Computed values

tetragonal CMoN2Ti2 (space group No. 107), at 8 GPa by HSE06 → near-Fermi-level density of states (DOS, window half-width ≈ 0.4 eV) 0.313 states/eV per atom
rock salt NiO, moments aligned ferromagnetically by PBEsol → near-Fermi-level density of states (DOS, window half-width ≈ 0.4 eV) 0.850 states/eV per atom, spin polarisation in the vicinity of the Fermi level -20.45 %, maximum local spin moment 1.018 μ_B [experiment: NiO (Fm-3m): ordered moment = 2 μB (for Ni, bulk)]
tetragonal Sb2U (space group No. 129) by HSE06 → near-Fermi-level density of states (DOS, window half-width ≈ 0.4 eV) 0.322 states/eV per atom, maximum local spin moment 2.025 μ_B [experiment: ordered moment = 1.9 μB (single crystal, for U, elastic neutron scattering)]
Mo2WIn3O12 (space group C2/m) by LDA → near-Fermi-level density of states (DOS, window half-width ≈ 0.4 eV) 0.401 states/eV per atom, spin polarisation in the vicinity of the Fermi level 10.91 %, maximum local spin moment 0.746 μ_B
orthorhombic FePt2Zn (space group No. 47), parallel (FM) spin order by LDA → near-Fermi-level density of states (DOS, window half-width ≈ 0.4 eV) 0.652 states/eV per atom, spin polarisation in the vicinity of the Fermi level -54.86 %, maximum local spin moment 3.011 μ_B
cubic Al3Fe2Si (space group No. 227) by BEEF-vdW → near-Fermi-level density of states (DOS, window half-width ≈ 0.4 eV) 0.619 states/eV per atom
monoclinic Ba2Cu3FeGa10 (space group No. 8) by PBEsol → near-Fermi-level density of states (DOS, window half-width ≈ 0.4 eV) 0.392 states/eV per atom
monoclinic CaCu4MgSb4Sr2 (space group No. 12), under biaxial strain of +1% in the (001) plane, other dimensions fixed by HSE06 → near-Fermi-level density of states (DOS, window half-width ≈ 0.4 eV) 0.052 states/eV per atom
cubic GaS8Sn4 (space group No. 216) by LAK → near-Fermi-level density of states (DOS, window half-width ≈ 0.4 eV) 0.471 states/eV per atom
hexagonal Cu2Ga2HfZr (space group No. 187), +1% [0001] uniaxial strain, lateral dimensions fixed by optB88-vdW → near-Fermi-level density of states (DOS, window half-width ≈ 0.4 eV) 0.679 states/eV per atom
trigonal Au3C6N6NaPd (space group No. 149), at 4 GPa by r2SCAN (remark: doubtful: the average over energy may be far from the value at the Fermi level itself, and can even change the other way) → near-Fermi-level density of states (DOS, window half-width ≈ 0.4 eV) 0.331 states/eV per atom
orthorhombic Co3Pt5 (space group No. 65), non-spin-polarized by PBEsol → near-Fermi-level density of states (DOS, window half-width ≈ 0.4 eV) 2.005 states/eV per atom, energy difference ΔE relative to the calculation started from ferromagnetic (FM) order 309.9 meV per Co atom
tetragonal CrFe2Ni9 (space group No. 123) by HSE06 → near-Fermi-level density of states (DOS, window half-width ≈ 0.4 eV) 0.225 states/eV per atom, spin polarisation in the vicinity of the Fermi level 33.82 %, maximum local spin moment 3.487 μ_B
monoclinic Ag3Au8 (space group No. 12), -3% biaxial strain parallel to (001) by OFR2 → near-Fermi-level density of states (DOS, window half-width ≈ 0.4 eV) 0.264 states/eV per atom
orthorhombic MoSi8Ta5 (space group No. 38) by TASK → near-Fermi-level density of states (DOS, window half-width ≈ 0.4 eV) 0.361 states/eV per atom
tetragonal Al2Ni9Si (space group No. 123), at 1.5 GPa by LDA → near-Fermi-level density of states (DOS, window half-width ≈ 0.4 eV) 0.974 states/eV per atom
orthorhombic Mo6NbTa5 (space group No. 71), at 3 GPa by HSE12s → near-Fermi-level density of states (DOS, window half-width ≈ 0.4 eV) 0.656 states/eV per atom
tetragonal AgAl3CoPt (space group No. 139), in the CoNiAgAl3 lattice by PBEsol+SOC → near-Fermi-level density of states (DOS, window half-width ≈ 0.4 eV) 0.401 states/eV per atom, maximum local spin moment 0.633 μ_B, max. abs. orbital moment on a single atom 0.016 μ_B
NbVB2 (space group P-1) by PBEsol → near-Fermi-level density of states (DOS, window half-width ≈ 0.4 eV) 0.303 states/eV per atom, configurational energy (Amm2 ordering taken as zero) 15.57 meV per atom
trigonal AlIn5N4P2 (space group No. 156), uniaxial [11-20] strain of -1% by AM05 → near-Fermi-level density of states (DOS, window half-width ≈ 0.4 eV) 0.093 states/eV per atom
Ni4CuAgIn6 (space group P2/m), +1.6% uniaxial strain along [100] by vdW-DF2 → near-Fermi-level density of states (DOS, window half-width ≈ 0.4 eV) 0.459 states/eV per atom
tetragonal CuO4Sn3 (space group No. 99) by r2SCAN+rVV10 → near-Fermi-level density of states (DOS, window half-width ≈ 0.4 eV) 0.179 states/eV per atom
triclinic Ag2CoSb8 (space group No. 2), in the CoNi2Sb8 lattice by LDA → near-Fermi-level density of states (DOS, window half-width ≈ 0.4 eV) 0.433 states/eV per atom
tetragonal Al2CIrNi4Ru (space group No. 123), uniaxial [110] strain of +2.4% by r2SCAN → near-Fermi-level density of states (DOS, window half-width ≈ 0.4 eV) 0.582 states/eV per atom, E_strain 3.772 meV per atom, applied uniaxial stress (σ > 0 for tension) 4.034 GPa